Calculated properties

* CsNaMnF6 in F-43m: DFT-PBEsol (remark: doubtful) direction-averaged hole mass mh (harmonic mean) 8.001 m0
* SrWO3 in Pm-3m, on the lattice of BaWO3: DFT (LDA) electronic DOS in a window of about ±0.2 eV centered on the Fermi energy 0.353 states/eV per atom
* ScBa2NbO6 in P4/mmm: DFT-PBEsol average volume per atom 13.8 Å³/atom
* ScSb3Se3Te3 in Cm: optB88-vdW (remark: doubtful) direction-averaged hole mass mh (harmonic mean) 0.329 m0
* TaW3 in Pm-3n, -1% biaxial strain in the (110) plane: PET-OMAD-S (machine-learned potential) strain energy 4.283 meV per atom, mean in-plane stress σ∥ (positive = tensile) -4.279 GPa
* RuBr3 in P63/mcm, +1.2% biaxial strain in the (0001) plane: DFT (LDA) average volume per atom 23.6 Å³/atom; vs experiment: unstrained RuBr3 (P63/mcm): volume 26.69 Å³/atom (293 K, diffraction)
* CaSnO2 in P4mm: r2SCAN+rVV10 average volume per atom 17.2 Å³/atom
* HgPNI2 in Amm2, at 2 GPa: rev-vdW-DF2 distance from I to its farthest first-shell neighbor 3.012 Å, change in cell volume -12.27 %
* Ba2ZrSnO6 in P4/mmm: DFT-PBE (remark: doubtful: it includes the strain energy of another functional's geometry) heat of formation -2.73 eV/atom
* cubic spinel CdIn2O4, +1.6% biaxial strain in the (001) plane: DFT-PBE mass density 6.567 g cm⁻³, mean nearest-neighbor separation 2.210 Å, minimum first-shell coordination distance d_min of In 2.204 Å, distance from In to its farthest first-shell neighbor 2.234 Å, εzz (z normal to the (001) plane) -2.089 %; vs experiment: unstrained CdIn2O4 (spinel, Fd-3m): density 6.92 g/cm³ (powder)
* CoAgAl in Pm, at 2.5 GPa: DFT-PBE a 4.940 Å, unit-cell parameter b 5.286 Å, c lattice constant 6.609 Å, mass density 7.542 g cm⁻³, mean nearest-neighbor separation 2.500 Å, average distance from the Ag site to its 13 nearest neighbors 2.765 Å
* HfSn2SiO8 in Cmmm, +1.5% biaxial strain in the (001) plane: DFT-PBE average volume per atom 11.8 Å³/atom
* TiMoGe2 in P-6m2: DFT-PBE electronic DOS in a window of about ±0.2 eV centered on the Fermi energy 0.583 states/eV per atom, mean Fermi speed 3.633 10⁵ m/s
* rock-salt TiN, at 10 GPa: optB88-vdW electronic DOS in a window of about ±0.2 eV centered on the Fermi energy 0.413 states/eV per atom, mean Fermi speed 7.115 10⁵ m/s
* GeO2 in Pccn: MACE-MPA-0 (machine-learned potential) average volume per atom 16.6 Å³/atom; vs experiment: GeO2 (P42/mnm): volume 9.20 Å³/atom (diffraction)
* WMo2C3 in P-6m2, at 3 GPa: PET-OMAD-S (machine-learned potential) (remark: without LO-TO splitting) highest phonon wavenumber at q = 0 (without LO–TO splitting) 734 1/cm